Calculated properties

According to GGA-PBEsol, AgInAu$_8$La$_2$ (P-4m2) (SL with (m, n) = (2, 2)) has a mean atomic volume of 20 Å^3/atom.
According to GGA-PBEsol, IrCoZr$_4$ (I422) has a mean atomic volume of 19 Å^3/atom.
At the r²SCAN level, GaAlRh$_2$ (Fm-3m) (SL with (m, n) = (1, 1)) shows a mean atomic volume of 13 Å^3/atom.
According to HSE, Mo$_2$Nb$_2$C$_3$ (R-3m) (SL with (m, n) = (2, 2)) has a mean atomic volume of 12 Å^3/atom.
According to HSE, AuAgK$_2$Rb$_2$P$_2$ (C2) (SL with (m, n) = (1, 1)) has a mean atomic volume of 30 Å^3/atom.
According to r²SCAN, BaSrCd2Bi2H2 (P4mm) (1 + 1 superlattice) has a mean atomic volume of 25 Å^3/atom.
At the MACE-MPA-0 (machine-learned potential) level, Ni2Pd2GeSi (P4mm) (1 + 1 superlattice) shows a mean atomic volume of 15 Å^3/atom.
At the GGA-PBEsol level, CrB-type vanadium monoboride shows a mean atomic volume of 9 Å^3/atom. As measured, VB (Cmcm) has a volume of 9.43 Å³/atom (diffraction).
According to GGA-PBEsol, Zn2HfSnO6 (R3) (1 + 1 superlattice) has a mean atomic volume of 11 Å^3/atom.
According to PET-OMat-S (machine-learned potential), AuRhSr$_4$ (Pmmn) (SL with (m, n) = (2, 2)) has a mean atomic volume of 35 Å^3/atom.
According to GGA-PBEsol, Cu$_3$AsSe$_2$S$_2$ (P-42m) (SL with (m, n) = (2, 2)) has a mean atomic volume of 20 Å^3/atom.
According to PET-OMat-S (machine-learned potential), Mo$_2$TiTaNb$_3$ (R-3m) (SL with (m, n) = (2, 2)) has a mean atomic volume of 17 Å^3/atom.
According to GGA-PBEsol, Au$_5$Ag$_5$Pt$_2$ (Pmmm) (SL with (m, n) = (1, 1)) has a mean atomic volume of 16 Å^3/atom.
At the r²SCAN level, GaAlIr$_2$Fe$_2$Hf$_2$ (P-4m2) (SL with (m, n) = (2, 2)) shows a mean atomic volume of 14 Å^3/atom.
According to GGA-PBEsol, Ga$_2$AsP (Pca2$_1$) (SL with (m, n) = (2, 2)) has a mean atomic volume of 21 Å^3/atom.
At the r²SCAN level, HgAuCsTeSe (Aem2) (SL with (m, n) = (1, 1)) shows a mean atomic volume of 35 Å^3/atom.